Simulation summary

compound & symmetry & method & volume [Å³ per atom] & measured \\
\hline
Ta3Fe & P4/mmm & r2SCAN meta-GGA & 16.3 & - \\
Be2 H8 Na1 Rb3 & P$\bar{3}$m1 & r2SCAN meta-GGA & 15.1 & - \\
GdRu2B2 & Fddd & r2SCAN meta-GGA & 14.4 & - \\
LaIr3P & I4mm & r2SCAN meta-GGA & 17.4 & - \\
Ni2 Rh1 S4 & Imma & r2SCAN meta-GGA & 15.5 & - \\
Ba1 Pd3 Te2 & C2/m & r2SCAN meta-GGA & 24.5 & - \\
La2 Mg1 Sn8 & P4/mmm & r2SCAN meta-GGA & 27.8 & - \\
As2 Nb1 Pd1 & Pnma & r2SCAN meta-GGA & 16.8 & - \\
AgBiFe2O6(O2) & P1 & r²SCAN+U & 13.0 & - \\
Cs4Cu3F10 & C2/m & r²SCAN+U & 18.2 & Cs4Cu3F10 (P-1): volume = 18.43 Å³/atom (diffraction) \\
C3 In2 N3 Ti8 & P$\bar{3}$m1 & r2SCAN meta-GGA & 12.2 & - \\
Br2 Ca1 Cu1 O2 Sr1 & I4mm & r²SCAN+rVV10 & 18.8 & - \\
At1 In1 Te1 & P2$_1$/c & r²SCAN+rVV10 & 40.5 & - \\
F1 Si64 & P$\bar{4}$3m & r2SCAN meta-GGA & 19.9 & - \\
Au1 Ni2 Zn3 & P4/mmm & r2SCAN meta-GGA & 13.0 & - \\
Cs1 O3 Rb1 Si1 & C2/m & r2SCAN meta-GGA & 19.6 & - \\